Crystal, Space group, Case, Theory, Remark, Theoretical band gap [eV], measured
Ga3SbPAs, P3m1, -, PBE0, -, 0.00, -
AsIn₃P₂, P3m1, -, DFT-r2SCAN, -, 0.61, -
GdYBr6, -, sheet, DFT-HSE06, -, 5.38, -
ordered In₀.₇₅Al₀.₂₅P, I4̄2m, -, HSE03, -, 1.92, "In0.75Al0.25P (alloy, P63mc): band gap 2.05 eV (nanostructure, 300 K, cathodoluminescence)"
MgZnSiGeO6, R3, -0.5% uniaxial strain along [0001], DFT-PBE, -, 3.38, -
Cd2Zn4S3Te3, Cm, +3% biaxial strain in the (001) plane, HSE06@PBE, -, 1.35, -
monoclinic O₃Sc₂, -, -, DFT-HSE06, -, 5.26, O3Sc2 (Ia-3): band gap 6.0 eV (approximate)
O₂SnZn, Pmm2, -, HSE06@PBE, -, 1.94, -
AlGaPSb, Pmm2, +2% isotropic strain within the (010) plane, PBE0, "doubtful: the step to a band edge, which was taken from another method's bands, may not hold here", 1.35, -
O₈PVY₂, I4̄m2, "(001)-plane biaxial strain: -3%, cell clamped out of plane", B3LYP, -, 4.95, -
AgIn₂LiS₄, I4̄, using the LiAgIn₂Se₄ cell parameters, DFT-PBE, -, 0.99, -
WTiS3Te, P3m1, -, rev-vdW-DF2, -, 0.00, -
Ga₂InO₆Y, P3̄m1, -, DFT-PBEsol, -, 1.94, -
O₆Si₂Sn, C222, pressure: 2.5 GPa, DFT-PBE, -, 3.28, -
1T-HfSe2, P-3m1, +3% shear strain between [11-20] and [0001], r2SCAN+rVV10, -, 0.77, unstrained HfSe2 (P-3m1): band gap 1.1 eV
YCoGa5, P4/mmm, at 3 GPa, BLYP, -, 0.00, "YCoGa5 (P4/mmm) at ambient pressure: band gap 0 eV (a metal, no gap)"
ordered Sc₀.₂₅In₀.₇₅N, Cm, -, DFT-r2SCAN, -, 1.05, -
K3Cl2Br, P-6m2, -, DFT-PBEsol, -, 4.23, -
NbSe₃TeW, P3m1, +3% isotropic strain within the (0001) plane, LDA (VWN), -, 0.00, -
Co₂Ir, I4/mmm, pressure: 2.5 GPa, DFT-PBE, -, 0.00, -
CaCl₂, -, two-dimensional structure, DFT (LDA), -, 5.58, -
Cu₂O₄Zn, I4₁/amd, -1.5% isotropic strain within the (100) plane, DFT-PBEsol, -, 0.24, -
In4GaP2Sb3, R3m, "+2.4% uniaxial strain along [0001], other dimensions held", PBE+D3(BJ), -, 0.00, -
low quartz (O₂Si), -, -, GW (G0W0@PBE), -, 8.70, "band gap 9.0 eV (quartz, approximate)"